Calculated properties

Compound  Space group  Case  expt.  Functional  Remark  Result
zirconium rhodium germanide ZrRh3Ge2  P63/mmc  -  -  mBEEF  -  density of states within about 0.4 eV of the Fermi energy 0.311 states/eV per atom
Y4Sc3 intermetallic  I4/mmm  (1 0 1) slab, 3.4 Å film  -  DFT-r2SCAN  -  workfunction 3.03 eV
TiVMo6  P4/mmm  Nb substituting for V, 1 in 4  -  DFT-r2SCAN  -  substitution energy E_sub 0.11 eV
Zr4TiIn5  P4/mmm  (110) surface, 8.7 Å film  -  DFT-r2SCAN  -  workfunction 3.93 eV
titanium silicide Ti5Si  Cmmm  (1 0 0) slab, 3.9 Å film  -  HISS  -  computed energy band gap 0.00 eV
TaCuGe  Pnma  neutral Ge vacancy, 24-atom cell, from the pure elements  -  DFT-HSE06  doubtful: it includes the strain energy of another functional's geometry  ΔEf 2.19 eV
HfZrPt2GaBi  I-4  -  -  WC  doubtful: it includes the strain energy of another functional's geometry  formation energy per atom -0.86 eV/atom
ZrNb11Mo20 intermetallic  I4/mmm  -  -  DFT-r2SCAN  -  lattice parameter a 9.070 Å; lattice parameter c 12.82 Å
Au3Bi5Sb  P31m  neutral B interstitial, 27-atom cell, from the pure elements  -  SevenNet-l3i5 (machine-learned potential)  -  ΔEf 1.94 eV
ordered Mg0.25Zn0.75S  Pmm2  -  -  DFT-HSE06  -  lattice parameter a 3.873 Å; lattice constant b 7.757 Å; lattice parameter c 5.486 Å
calcium iron nitride Ca3FeN3  P63/m  neutral interstitial calcium, 28-atom cell, from the pure elements  -  DFT-HSE06  doubtful: it includes the strain energy of another functional's geometry  ΔEf -0.03 eV
V2Mo3Cr4  P-3m1  (10-10) surface, 10.9 Å film  -  DFT-PBEsol  -  workfunction 4.11 eV
ZrPd5In4  P4/mmm  (101) surface, 9.8 Å film  -  DFT-PBEsol  -  workfunction 4.54 eV
GaAl3BAs5(11-20) slab  R3m  7.8 Å film  -  DFT-PBEsol  -  E_vac − E_CBM 4.33 eV
beta-GaSe  -  selenium-site rhodium, 1 in 16  undoped GaSe (P63/mmc): band gap 2.0 eV  RS-DDH  -  computed widest gap in the density of states around EF 1.140 eV; computed gap between the highest occupied and lowest unoccupied levels 0.000 eV
LaScO3  P-6m2  (11-20) surface, 14.8 Å film  bulk LaScO3 (Pnma): band gap 6.0 eV (onset of optical conductivity)  mBEEF  -  computed lowest direct bandgap 1.927 eV
Pu2O2ICl  P4mm  -  -  SevenNet-0 (machine-learned potential)  -  atomic volume 21.1 Å³/atom
Y3Ag2Al intermetallic  P-3m1  (10-10) slab, 8.7 Å film  -  DFT-HSE06  -  computed energy band gap 0.00 eV
Y2ZrN3  P-3m1  -  -  DFT-r2SCAN  -  density of states within about 0.2 eV of the Fermi energy 0.184 states/eV per atom
TaPtSSe3  P3m1  Sb substituting for Se (site 3 of 3), 1 in 12  -  MS1  -  density of states within about 0.4 eV of the Fermi energy 0.453 states/eV per atom
SrPdAuSi2  I-4m2  In substituting for Si, 1 in 10  -  DFT-HSE06  -  substitution energy E_sub 0.01 eV
Hf3Ta4TiSi4  Amm2  -  -  DFT-r2SCAN  -  polycrystalline transverse sound velocity 3.338 km/s; elastic Debye temperature θD 429.1 K
ScZrPSe(11-20) slab  R3m  3.7 Å film  -  DFT-PBEsol  -  workfunction 4.01 eV
Sr2In2Al intermetallic  C2/m  neutral interstitial strontium, 30-atom cell  -  DFT-r2SCAN  -  density of states within about 0.4 eV of the Fermi energy 0.368 states/eV per atom
cadmium hafnium tin oxide Cd4HfSnO8  P2/m  neutral interstitial cadmium, 28-atom cell, from the pure elements  -  DFT-PBEsol  -  ΔEf 3.90 eV
iron antimonide FeSb4  C2221  neutral interstitial iron, 30-atom cell  -  DFT-r2SCAN  -  computed gap between the highest occupied and lowest unoccupied levels 0.115 eV
Ni5Ge  Cmmm  -  -  DFT-PBEsol  -  lattice parameter a 3.547 Å; lattice constant b 10.36 Å; lattice parameter c 3.508 Å; volumetric mass density 9.432 g/cm^3; average nearest-neighbour interatomic distance 2.455 Å; separation of the closest pair of atoms 2.449 Å
Mg3HfNi4  P4/mmm  (110) surface, 4.3 Å film  -  DFT-HSE06  doubtful: it includes the strain energy of another functional's geometry  γ_surf 1.28 J/m2
Ba2As3P3  Cm  -  -  DFT-PBEsol  doubtful: the gap is so narrow that the bands may be inverted  orientationally averaged effective hole mass (harmonic average) 0.470 m₀
NaPS3  P21/m  sulfur-site arsenic (site 3 of 5), 1 in 24  -  DFT-HSE06  -  lattice parameter a 6.895 Å; lattice constant b 8.174 Å; lattice parameter c 9.114 Å; average distance from the impurity site to its closest neighbour 2.191 Å; relative change in volume per atom 1.566 %
Nb3WCN3(11-20) slab  P3m1  7.3 Å film  -  HSE12s  -  density of states within about 0.2 eV of the Fermi energy 0.424 states/eV per atom
LaPdGaAl intermetallic  R3m  gallium-site germanium, 1 in 8  -  DFT-r2SCAN  -  substitution energy E_sub -0.32 eV